{"formula": "WC-type niobium mononitride(11-20)", "case": "8.8 Å thick layer", "xc": "optB88-vdW", "work function φ [eV]": 4.38, "experiment": "NbN (phase not stated): work function = 3.92 eV"}
{"formula": "NaPt2Se3", "sg": "P6_3mc, no. 186", "case": "antimony on the selenium site (site 2 of 2), 1 of 12 replaced", "xc": "PET-OMat-S (machine-learned potential)", "substitution energy [eV]": 0.84}
{"formula": "δ-hafnium mononitride(1 1 0)", "case": "19.3 Å thick layer", "xc": "MACE-MPA-0 (machine-learned potential)", "surface energy γ [J/m²]": 2.38}
{"formula": "Ti2Sn3S5Se5", "sg": "P3m1, no. 156", "case": "antimony on the tin site (site 3 of 3), 11.1% Sb-doped", "xc": "PBE+D3(BJ)", "unit-cell parameter a [Å]": 3.642, "c-axis length [Å]": 29.22, "avg. dopant–NN distance (6 neighbors) [Å]": 2.710, "volume change per atom [%]": -0.042}
{"formula": "indium(0001)", "sg": "P6_3/mmc, no. 194", "case": "5.4 Å thick layer", "xc": "DFT-LDA", "work function φ [eV]": 4.29, "experiment": "In (I4/mmm): work function = 4.12 eV"}
{"formula": "KInTe2(1 0 1)", "sg": "I4/mcm, no. 140", "case": "11.3 Å thick layer", "xc": "DFT (PBE)", "ionisation energy [eV]": 4.81}
{"formula": "wurtzite cadmium telluride(11-20)", "sg": "P6_3mc, no. 186", "case": "9.3 Å thick layer", "xc": "DFT (PBE)", "theoretical band gap [eV]": 1.57, "experiment": "CdTe (P63mc): band gap = 1.47 eV (film, UV-Vis absorption)"}
{"formula": "galena (PbS)", "sg": "Fm-3m", "case": "(001) surface, 9.0 Å film", "xc": "WC", "conduction band minimum below the vacuum level [eV]": 3.46, "experiment": "PbS (Fm-3m): electron affinity = 4.6 eV (300 K)"}
{"formula": "CdHgTe2", "sg": "P-4m2, no. 115", "case": "selenium on the tellurium site, 1 of 16 replaced", "xc": "PET-OMAD-S (machine-learned potential)", "substitution energy [eV]": -0.19}
{"formula": "MgZnAl4Se8", "sg": "F-43m", "xc": "DFT (PBE)", "V/N [A^3/atom]": 22.7}
{"formula": "ZrTaMo", "sg": "Cmmm", "case": "(010) surface, 20.8 Å film", "xc": "RPBE", "density of electronic states g(E) within roughly 0.2 eV on either side of the Fermi level [states/eV per atom]": 1.277}
{"formula": "Ga4As3P", "sg": "P-43m", "case": "Ge substituting for Ga, 1 in 16", "xc": "PET-OMat-S (machine-learned potential)", "substitution energy [eV]": 0.99}
{"formula": "NaCuO", "sg": "I4/mmm, no. 139", "case": "cobalt on the copper site, 1 of 12 replaced", "xc": "PW91", "remark": "doubtful", "total spin moment m_s of the cell [μ_B]": 2}
{"formula": "WNbO4", "sg": "Cmmm", "case": "(010) surface, 7.0 Å film", "xc": "PET-MAD-S 1.6 (machine-learned potential)", "surface energy γ [J/m²]": 1.34}
{"formula": "PtNiSi2", "sg": "Pmc21", "xc": "DFT (PBEsol)", "unit-cell parameter a [Å]": 3.451, "cell length b [Å]": 5.777, "c-axis length [Å]": 5.348, "D_calc [g/cm3]": 9.655, "average distance from each atom to its closest neighbor [Å]": 2.318, "shortest interatomic distance [Å]": 2.295}
{"formula": "GaAlO3(11-20)", "sg": "R-3, no. 148", "case": "9.9 Å thick layer", "xc": "DFT (PBE)", "ionisation energy [eV]": 7.05}
{"formula": "WMoTe4", "sg": "Cm, no. 8", "case": "two-dimensional (2D) nanosheet, 1-layer", "xc": "AM05", "ionisation energy [eV]": 4.81}
{"formula": "Ge3Si3N8", "sg": "Cc, no. 9", "case": "indium on the germanium site (site 2 of 3), 1 of 6 replaced", "xc": "PET-OMat-S (machine-learned potential)", "substitution energy [eV]": 2.60}
{"formula": "TiGeO4", "sg": "Pnc2, no. 30", "xc": "PET-MAD-S 1.6 (machine-learned potential)", "enthalpy of mixing ΔH_mix from the Pbcn end members GeO2 and TiO2 [meV/atom]": 11.45}
{"formula": "Ge6Si", "sg": "P1, no. 1", "case": "antimony on the germanium site (site 1 of 12), 1 of 24 replaced", "xc": "r2SCAN meta-GGA", "remark": "doubtful: it includes the strain energy of another functional's geometry", "substitution energy [eV]": 0.99}
{"formula": "MnAs2O6", "sg": "P-31m", "case": "neutral Mn interstitial, 27-atom cell, from the pure elements", "xc": "DFT (PBEsol)", "remark": "doubtful: it includes the strain energy of another functional's geometry", "formation energy E_f [eV]": 2.11}
{"formula": "Hf2NbCN2", "sg": "P3m1, no. 156", "case": "neutral carbon self-interstitial, cell size N_atoms = 24", "xc": "r2SCAN meta-GGA", "density of electronic states g(E) within roughly 0.4 eV on either side of the Fermi level [states/eV per atom]": 0.274}
{"formula": "magnesia", "case": "(110)-oriented slab, thickness ≈ 8 Å, Cu substituted for the outermost Mg", "xc": "DFT-LDA", "density of electronic states g(E) within roughly 0.2 eV on either side of the Fermi level [states/eV per atom]": 0.476}
{"formula": "zinc-blende ZnS", "sg": "F-43m", "case": "neutral Zn vacancy, 32-atom cell", "xc": "DFT (PBEsol)", "remark": "doubtful: the moment doesn't fit the electron count, so bands are partly filled on this k-mesh", "theoretical widest gap in the density of states around E_F [eV]": 2.100, "theoretical ε(lowest unoccupied) − ε(highest occupied) [eV]": 0.000, "experiment": "undoped ZnS (β, zincblende, F-43m): band gap = 3.84 eV"}
{"formula": "1T-hafnium diselenide", "sg": "P-3m1, no. 164", "case": "two-dimensional (2D) nanosheet, 3-layer", "xc": "DFT (PBEsol)", "conduction-band effective mass [m_e]": 0.32}
{"formula": "zinc germanium nitride(11-20)", "sg": "R3m, no. 160", "case": "6.4 Å thick layer", "xc": "DFT-LDA", "remark": "doubtful: it includes the strain energy of another functional's geometry", "surface energy γ [J/m²]": 1.47}
{"formula": "ZnBi(0 0 1)", "sg": "Pbca, no. 61", "case": "8.3 Å thick layer", "xc": "DFT-LDA", "surface energy γ [J/m²]": 0.29}
{"formula": "Cd2HgSTe2(0 1 0)", "sg": "Imm2, no. 44", "case": "6.7 Å thick layer", "xc": "WC", "remark": "doubtful: it includes the strain energy of another functional's geometry", "surface energy γ [J/m²]": 0.25}
{"formula": "HfNbCN", "sg": "R3m", "case": "Cl substituting for C, 1 in 7", "xc": "r2SCAN meta-GGA", "unit-cell parameter a [Å]": 3.231, "c-axis length [Å]": 15.84, "avg. dopant–NN distance (6 neighbors) [Å]": 2.550, "volume change per atom [%]": 3.598}
{"formula": "TaVP2(1 0 0)", "sg": "Imm2, no. 44", "case": "9.7 Å thick layer", "xc": "PET-OMat-S (machine-learned potential)", "surface energy γ [J/m²]": 2.54}
{"formula": "Ca3Au", "sg": "Pnma", "case": "(010) surface, 9.7 Å film", "xc": "PET-OMat-S (machine-learned potential)", "surface energy γ [J/m²]": 0.38}
{"formula": "CrAl5", "sg": "P6_322, no. 182", "case": "manganese on the chromium site, 1 of 6 replaced", "xc": "DFT (PBE)", "unit-cell parameter a [Å]": 4.826, "c-axis length [Å]": 8.747, "avg. dopant–NN distance (12 neighbors) [Å]": 2.743, "volume change per atom [%]": -0.244}